Calculated properties

As measured, Ag1 Zr3 (P4/mmm) has a volume of 20.78 Å³/atom (diffraction). When Ag1 Zr3 [#223] is calculated with r²SCAN, the volume is 21.3 Å³ per atom.

We ran r²SCAN on Pt1 Si2 Y2 [#12] and found that its volume is 20.0 Å³ per atom.